Q: What does r2SCAN give for Cr2MnSb3 (space group P-3m1) (+1% biaxial strain in the (0001) plane, other dimensions held)?
A: The magnetic moment is 1.58 μ_B/atom.

Q: What does r2SCAN give for K2MnGe2O6 (space group C2221)?
A: The magnetic moment is 0.45 μ_B/atom.

Q: What does PBE+U give for rokühnite (H$_4$FeO$_2$Cl$_2$)?
A: The magnetic moment is 0.44 μ_B/atom.
Experimentally, it has a saturation moment per atom of 0.4722 μB (in a saturating field, 4 K, static-field magnetization).

Task: estimate the PBE result for rocksalt TmN (remark: not the ground state).
Answer: magnetic moment 0.94 μ_B/atom

Q: What does LAK give for trigonal manganese iron cobalt germanide MnFe$_2$CoGe$_2$ (space group P3m1)?
A: The magnetic moment is 1.33 μ_B/atom.

Task: estimate the PBE result for tetragonal copper zinc oxide CuZn$_5$O$_6$ (space group P-4m2).
Answer: magnetic moment 0.08 μ_B/atom

Task: estimate the LDA result for 1T-FeI$_2$ (uniaxial [11-20] strain of +1%).
Answer: magnetic moment 0.00 μ_B/atom

Task: estimate the WC result for orthorhombic intermetallic Ag$_3$Co (space group Imm2) (same cell size and shape as Ru$_3$Co).
Answer: magnetic moment 0.36 μ_B/atom

Q: What does revPBE give for monoclinic sodium chromium oxide NaCrO$_2$ (space group C2/m)?
A: The magnetic moment is 0.00 μ_B/atom.

Q: What does PBEsol give for rhombohedral bismuth scandium iron oxide Bi$_2$ScFeO$_6$ (space group R3) ((11-20) plane strained biaxially by +1%)?
A: The magnetic moment is 0.50 μ_B/atom.

Task: estimate the HSE06 result for orthorhombic chromium vanadium selenide CrVSe$_4$ (space group Imma) (at 0.5 gigapascals).
Answer: magnetic moment 0.60 μ_B/atom

Q: What does LDA give for tetragonal intermetallic MnCuZnAl (space group P4mm) (at 8 gigapascals)?
A: The magnetic moment is 0.54 μ_B/atom.

Task: estimate the PBE result for rhombohedral intermetallic RhCo (space group R-3m) (at 4.5 gigapascals).
Answer: magnetic moment 1.04 μ_B/atom

Task: estimate the AM05 result for hexagonal copper indium tin oxide CuIn$_2$SnO$_6$ (space group P-6m2).
Answer: magnetic moment 0.10 μ_B/atom

Q: What does PW91 give for cubic cadmium cobalt oxide CdCoO$_3$ (space group Pm-3m) (remark: doubtful)?
A: The magnetic moment is 0.49 μ_B/atom.

Task: estimate the PBEsol result for rhombohedral intermetallic Ag$_3$Co$_3$Sn$_2$ (space group R3m) (collinear AFM, moments changing sign from one (10-10) plane to the next).
Answer: magnetic moment 0.00 μ_B/atom